Simulation summary

| crystal | space group | case | functional | remark | result | measured |
|---|---|---|---|---|---|---|
| Ga4SnSb2Se | #121 | - | r2SCAN meta-GGA | - | B_0 51 GPa | - |
| ordered PbCd2Se1.5Te1.5 | #8 | under 3 GPa pressure | B3PW91 | - | theoretical energy band gap 1.83 eV | - |
| ordered HgS0.75Se0.25 | #156 | - | SevenNet-l3i5 (machine-learned potential) | - | shear modulus (VRH average) 12.84 GPa; Hill-averaged Young's modulus 35.30 GPa; elastic modulus C11 64.79 GPa; elastic modulus C12 41.14 GPa; elastic modulus C13 33.94 GPa; elastic modulus C33 73.52 GPa | - |
| La2OSeF2 | #166 | under 12 GPa pressure | GGA-PBEsol | - | V/N 16.3 Å3/atom | - |
| HgGaSbSe | R3m | - | SG4 | - | shear modulus (VRH average) 22.36 GPa; Hill-averaged Young's modulus 58.45 GPa; elastic modulus C11 81.98 GPa; elastic modulus C12 33.04 GPa; elastic modulus C13 31.78 GPa; elastic modulus C33 99.46 GPa | - |
| CsRb2MnO4 | I-42m | at 1 GPa | GGA-PBEsol | - | highest spin moment of any atom 1.390 Bohr magnetons | - |
| In2Al5P5As2 | #160 | - | MACE-MPA-0 (machine-learned potential) | - | shear modulus (VRH average) 36.23 GPa; Hill-averaged Young's modulus 94.84 GPa; elastic modulus C11 141.7 GPa; elastic modulus C12 59.08 GPa; elastic modulus C13 48.46 GPa; elastic modulus C33 149.0 GPa | - |
| C14H8Fe2N6O4S4 | #2 | - | TM | - | net magnetic moment μ 0.05 μ_B/atom | - |
| C26H26Br2N2Te3 | #2 | - | HISS+SOC | - | theoretical energy band gap 1.39 eV | - |
| SnS | #139 | - | GGA-PBEsol | - | ΔH_f -0.43 eV/atom | SnS (Pnma): formation enthalpy = -100 kJ/mol (298 K) |
| Mg2TiSiN4 | #31 | (001) biaxial strain, ε = +1.5% | HSE06 hybrid DFT | - | unit-cell parameter a 6.459 angstrom; b lattice parameter 5.768 angstrom; length of lattice vector c 4.961 angstrom; density 3.245 g/cc; average nearest-neighbour interatomic distance 1.845 angstrom; smallest first-neighbour distance of magnesium 2.043 angstrom | - |
| VSn3S7Se | #156 | - | GGA-PBEsol | - | density of states within about 0.4 eV of the Fermi energy 0.309 states/eV per atom; spin polarization near the Fermi level 70.85 %; highest spin moment of any atom 1.667 Bohr magnetons | - |
| TiCoNi2 | #123 | (001) biaxial strain, ε = +2% | LAK | doubtful | net magnetic moment μ 0.21 μ_B/atom | - |
| K2MgCl2I2 | I4/mmm | - | optB88-vdW | - | direction-averaged hole mass m_h (harmonic mean) 1.049 m_0 | - |
| Nb5Ir7 | #25 | (001) biaxial strain, ε = +1.2% | r2SCAN meta-GGA | - | V/N 15.8 Å3/atom | - |
| orthorhombic BaSi2 | #62 | - | r2SCAN meta-GGA | - | V/N 29.5 Å3/atom | volume = 29.03 Å³/atom (diffraction) |
| SrIrIn | #62 | - | HSEsol+SOC | - | density of states within about 0.4 eV of the Fermi energy 0.410 states/eV per atom | - |
| C4H9Cl2F3O3PSeSb | #14 | - | rVV10 | without LO-TO splitting | highest-frequency Γ mode without LO–TO splitting 3082 cm⁻¹ | - |
| tetrataenite (FeNi) | - | ε = +2.4% along [001], all other strain components zero | r2SCAN meta-GGA | - | density of states within about 0.2 eV of the Fermi energy 0.583 states/eV per atom; Fermi-surface average of v_F 5.228 10⁵ m/s; spin polarization near the Fermi level -51.48 %; highest spin moment of any atom 2.873 Bohr magnetons | unstrained FeNi (alloy, Fm-3m): ordered moment = 2.6 μB (for Fe, neutron diffuse scattering) |
| Mn5Ru | #38 | - | GGA-PBEsol | - | V/N 10.9 Å3/atom | - |
| MnFe2Si | #123 | parallel spin alignment | r2SCAN-L | - | net magnetic moment μ 0.75 μ_B/atom | MnFe2Si (Fm-3m): saturation moment per atom = 0.65 μB (magnetization) |
| NbZn4 | R-3m | - | HSE06 hybrid DFT | - | theoretical energy band gap 0.00 eV | - |
| NbNi2Al3 | P4/mmm | - | r2SCAN meta-GGA | - | theoretical energy band gap 0.00 eV | - |
| BaPbSn2O6 | #25 | (010) biaxial strain, ε = -1.5% | r2SCAN meta-GGA | - | energy difference ΔE with respect to the unstrained lattice 7.190 meV atom⁻¹; ⟨σ_∥⟩ (tension positive) -5.192 GPa | - |
| PdNiInSn | #99 | - | SevenNet-0 (machine-learned potential) | - | frequency of the lowest Γ-point optical mode (negative values denote imaginary frequencies) 34.84 cm⁻¹ | - |
| LaZr7Si8 | #8 | - | PET-OMAD-S (machine-learned potential) | - | shear modulus (VRH average) 76.22 GPa; Hill-averaged Young's modulus 190.4 GPa; Voigt-Reuss-Hill Poisson ratio ν_VRH 0.249; longitudinal sound velocity v_l (polycrystalline) 6.307 km s⁻¹; polycrystalline transverse sound velocity 3.647 km s⁻¹; Debye temperature derived from elastic moduli 458.6 K | - |
| RbLiSiF6 | P312 | - | HSE06 hybrid DFT | - | density 2.907 g/cc; average nearest-neighbour interatomic distance 1.860 angstrom; unit-cell parameter a 5.075 angstrom; length of lattice vector c 6.005 angstrom; ⟨d⟩ from the Si site to its 6 NNs 1.699 angstrom | - |
| Ba2AsTaO6 | Fm-3m | - | v2-sregTM | - | reflectance at 589 nm 20.61 %; refractive index at 589 nm 2.663; extinction coefficient k at 589 nm 0.000; refractive index at 193 nm 1.752; extinction coefficient k at 193 nm 1.488 | - |
| SnPbCd2Br4I4 | #2 | +2.25% biaxial strain in (100), no Poisson relaxation | DFT-LDA | - | direction-averaged hole mass m_h (harmonic mean) 1.301 m_0 | - |
| Ti2Ga | #63 | [001]–[100] shear strain: +3% | DFT-LDA | doubtful: the average over energy may be far from the value at the Fermi level itself, and can even change the other way | density of states within about 0.2 eV of the Fermi energy 1.047 states/eV per atom | - |
| K2MnS2 | #72 | uniaxial strain ε = -1.5% along [100] | r2SCAN meta-GGA | - | net magnetic moment μ 1.00 μ_B/atom | - |
| SiSn | P-4m2 | - | GGA-PBEsol | - | B_0 61 GPa | - |